bcc palladium | PBE | cell volume per atom: 15.4 A^3/atom [observed: Pd (Fm-3m): volume = 14.75 Å³/atom (diffraction)]
NbVS4 (space group P-6m2) | LDA | cell volume per atom: 17.2 A^3/atom
SiC (space group P3m1) | HSE06 | calculated bandgap energy: 2.66 eV [observed: SiC (4H, P63mc): band gap = 3.26 eV (indirect)]
cubic SrTiO3 (space group Pm-3m), at 4.5 GPa | MACE-MPA-0 (machine-learned potential) | cell volume per atom: 12.0 A^3/atom [observed: SrTiO3 (Pm-3m) at ambient pressure: volume = 11.85 Å³/atom (diffraction)]
MoWN$_{2}$ (space group P$\bar{6}$m2, No. 187), ordering with P$\bar{6}$m2 symmetry, 25% of pairs unlike | PBEsol | D(E) averaged from about 0.4 eV below to about 0.4 eV above E$_{F}$: 0.553 states/eV per atom | energy per atom referenced to the P$\bar{6}$m2-ordered phase with 8% unlike pairs: -12.96 meV/atom
SrPbSe2 (space group R-3m), on the lattice of CaPbSe2 | PBEsol | average nearest-neighbour interatomic distance: 3.004 Å | mean bond length between the Sr site and its 6 nearest neighbours: 3.002 Å
SnSiO$_{4}$ (space group I4$_{1}$md, No. 109) | LDA | calculated E$_{g}$^dir: 2.357 eV
Zn$_{4}$SnSe$_{4}$Te (space group R3m, No. 160) | PET-OMat-S (machine-learned potential) (remark: without LO-TO splitting) | highest Γ-point phonon frequency: 243 cm-1